DFT results

1. hexagonal BaAu2 (P6/mmm, #191), compare: mixture: RPBE RPBE equilibrium volume 30.54 Å³/atom, E_form (GGA-RPBE) -0.785 eV per atom [experimental value: volume 27.44 Å³/atom (diffraction)]
2. 1T-ZrS2 (P-3m1): r²SCAN+rVV10 mean atomic volume 22.8 Å³/atom